DFT results

[PBE0@PBE] ordered W0.5Mo0.5O3 (Pm, No. 6), 2D sheet, thickness of 2 layers (remark: doubtful): electron affinity = 6.24 eV
[LDA] Cd2SnO4 (Pbam), (010) surface, 10.0 Å film: theoretical band gap = 0.65 eV
[PBE] BaLaGaO4 (I4mm), neutral O vacancy (next to 1 Ga), 35-atom cell: largest shift of a host atom = 0.823 Å
[GFN1-xTB (tight binding)] Si7C (P-1, No. 2), boron incorporated on the carbon sublattice (B_C), 1 of 4 replaced: density of states within about 0.4 eV of the Fermi level = 0.169 states/eV per atom
[PET-MAD-S 1.6 (machine-learned potential)] ZnSnTe2 (P4/mmm): elastic Debye temperature = 223.1 K
[PBE] ordered Hf0.5Zr0.5N (P-6m2, No. 187): lowest optical phonon at the zone centre (negative if imaginary) = 149.0 cm⁻¹
[r2SCAN] (110)-oriented Fe5Co4Ni surface (P4/mmm, No. 123), 7.9 Å thick film (remark: doubtful: it includes the strain energy of another functional's geometry): surface energy = 2.42 J/m²
[rev-vdW-DF2] Ni3Cl5Br (Cm, No. 8), 2D sheet, layer count 1 (remark: doubtful): electron affinity = 5.72 eV
[r2SCAN] TiMo2 (Fmmm, No. 69): density of states within about 0.4 eV of the Fermi level = 0.933 states/eV per atom
[PBEsol] (010)-oriented S-phase MgCuAl2 surface, 4.6 Å thick film: mean distance to the nearest neighbour = 2.521 Å, distance between the film's outermost nuclei = 3.354 Å, shortest distance between two atoms = 2.456 Å
[PBEsol] RuNiSi2 (P21), (100) surface, 4.6 Å film: work function = 4.56 eV
[PBE] YNbO4 (P2_1, No. 4): theoretical band gap = 2.59 eV; vs experiment: YNbO4 (C2/c): band gap 4.4 eV (transmittance)
[HSE06@PBE] (100)-oriented t-HfO2 surface, 7.2 Å thick film: theoretical band gap = 5.59 eV; vs experiment: bulk HfO2 (phase not stated): band gap 6.07 eV
[PBE0@PBE] diaspore (HAlO2) (Pnma, No. 62), (010) slab, 4.3 Å thick film: electron affinity = 3.84 eV
[PBE+D4] Zn5S2Se3 (I-4m2), (100) surface, 6.0 Å film: ionization energy = 5.64 eV
[PBE] TiHfCN (P4/mmm), (110) surface, 4.4 Å film: work function = 2.76 eV
[LDA] TiO2, (110)-cut slab, approx. thickness 13 Å, Se instead of the outermost O: mean distance to the nearest neighbour = 1.946 Å, height between the outermost atoms = 14.03 Å, distance from a replaced site to the nearest atom of the rest of the film = 2.494 Å
[PBE] C (Fd-3m, No. 227): volume = 5.7 Å³ per atom; vs experiment: volume 5.67 Å³/atom (293 K, diffraction)
[PBEsol] Ag3Cu3Sn2 (Pm, No. 6): density of states within about 0.4 eV of the Fermi level = 0.245 states/eV per atom
[PW91] (010)-oriented ordered Sr0.5Ca0.5Zn2P2 surface (C2/m, No. 12), 8.0 Å thick film: theoretical band gap = 1.48 eV
[PBE] NbTiSiGe (Pmmm), Ta substituting for Nb (site 1 of 2), 25% Ta: lattice constant a = 3.619 Å, lattice constant b = 4.648 Å, lattice constant c = 7.581 Å, mean distance from the doped site to its 12 nearest neighbours = 2.857 Å, change in volume per atom = -0.144 %
[PBE+D3] α-Ge3N4, sulfur incorporated on the nitrogen sublattice (S_N) (site 3 of 4), 1 of 16 replaced: theoretical widest gap near the Fermi level = 1.420 eV, theoretical gap between filled and empty levels = 0.000 eV
[PBEsol] (100)-oriented PtPdSi2 surface (Pmn2_1, No. 31), 3.5 Å thick film: work function = 4.92 eV
[HSE06@PBE] (001)-oriented rock-salt BaS surface (Fm-3m, No. 225), 19.3 Å thick film: electron affinity = 1.92 eV; vs experiment: BaS (cubic, Fm-3m): electron affinity 0.84 eV (800 K)